C<sub>8</sub>O<sub>4</sub>S<sub>2</sub> [Pca2<sub>1</sub>] / r2SCAN+D3(BJ) / lattice constant a: 13.96 angstrom / b: 5.987 angstrom / c: 9.450 angstrom / D<sub>calc</sub>: 1.885 g/cm3 / mean NN distance: 1.323 angstrom; vs expt.: a = 14.136, b = 5.998, c = 9.688 Å (diffraction, on the paper's own axes)
orthorhombic Cr<sub>3</sub>C<sub>2</sub>, 4.5 GPa / r2SCAN / lattice constant a: 5.415 angstrom / b: 2.776 angstrom / c: 11.33 angstrom / D<sub>calc</sub>: 7.020 g/cm3 / mean NN distance: 1.995 angstrom / d<sub>min</sub>(Cr–first shell): 1.980 angstrom; vs expt.: Cr3C2 (Pnma): a = 5.54, b = 2.833, c = 11.494 Å (diffraction, on the paper's own axes); Cr3C2 (orthorhombic, Pnma) at ambient pressure: density 6.7 g/cm³ (X-ray density)
A15 V<sub>3</sub>Sn, ε_[111] = -3.6%, uniaxial / r2SCAN / lattice constant a: 4.931 angstrom / D<sub>calc</sub>: 7.535 g/cm3 / mean NN distance: 2.541 angstrom / d<sub>min</sub>(V–first shell): 2.469 angstrom / longest V bond length in the first coordination shell: 3.177 angstrom / ⟨ε<sub>⊥</sub>⟩: 1.633 %; vs expt.: unstrained V3Sn (A15, Pm-3n): a = 4.984 Å
Zr<sub>2</sub>TiV<sub>6</sub>Mn<sub>3</sub> [Immm], ε_[001] = +0.5%, uniaxial / r2SCAN / lattice constant a: 4.261 angstrom / b: 8.843 angstrom / c: 9.052 angstrom / D<sub>calc</sub>: 6.824 g/cm3 / mean NN distance: 2.527 angstrom / d<sub>min</sub>(V–first shell): 2.444 angstrom